First-principles data

* Co7Al22O40 (C2): HSE06 calculated band gap Eg 4.9 eV
* orthorhombic tungsten molybdenum telluride (WMoTe4) (Pmc21): HSE06 calculated band gap Eg 1.2 eV
* K2LaTh5O11N (Pm): HSE06 calculated band gap Eg 4.1 eV
* monoclinic lanthanum orthovanadate: evGW0 calculated band gap Eg 6.2 eV; vs lab value: band gap = 3.4 eV (monoclinic monazite, powder, 300 K, diffuse reflectance)
* monoclinic S2Sb (C2/m): r2SCAN+D4 calculated band gap Eg 1.4 eV
* orthorhombic DyF2LiO (Cmcm): GW (G0W0 from r2SCAN) (remark: 4f levels left out) calculated band gap Eg 7.8 eV
* orthorhombic Al3Cs6F14H4Rb3 (Immm): an optimally tuned hybrid with spin-orbit coupling calculated band gap Eg 7.1 eV
* RbLiNb2O4 (P-3m1): HSE06 calculated band gap Eg 1.7 eV
* YSbO2S (Pnma): HSE06+D3 calculated band gap Eg 2.6 eV
* monoclinic Ba3O6Si (C2/c): HSE06 calculated band gap Eg 5.5 eV
* tetragonal As2OSr4 (P4/nmm): G0W0 with spin-orbit coupling calculated band gap Eg 1.9 eV
* tetragonal barium gold hydride (BaAuH) (P4/nmm): HSE06 calculated band gap Eg 1.1 eV
* chalcopyrite As2BeGe: HSE06 calculated band gap Eg 1.3 eV
* orthorhombic thorium cobalt germanide (ThCoGe2) (Cmcm): r2SCAN calculated band gap Eg 0.0 eV
* cubic potassium auride (P213): r2SCAN calculated band gap Eg 1.8 eV
* triclinic Li3(CO3)(OH) (P-1): HSE06+D3 calculated band gap Eg 7.3 eV
* orthorhombic barium bismuth telluride (Ba5Bi2Te2) (Cmcm): HSE06 calculated band gap Eg 0.7 eV
* orthorhombic NiSbSi4TeZr2 (Cmmm): r2SCAN calculated band gap Eg 0.0 eV
* hexagonal scandium zirconium oxide (ScZr5O6) (P-62m): r2SCAN calculated band gap Eg 0.0 eV
* orthorhombic CaRb7SbTe3 (Immm): HSE06 calculated band gap Eg 1.4 eV
* monoclinic iron oxide (Fe13O20) (P21/c): r2SCAN calculated band gap Eg 0.4 eV
* rhombohedral erbium oxide fluoride: HSE06 (remark: 4f levels left out) calculated band gap Eg 6.9 eV
* tetragonal BaLaMgO6Ru (I-4): HSE06 calculated band gap Eg 2.5 eV
* orthorhombic magnesium carbonate (Cmcm): r2SCAN+rVV10 calculated band gap Eg 5.0 eV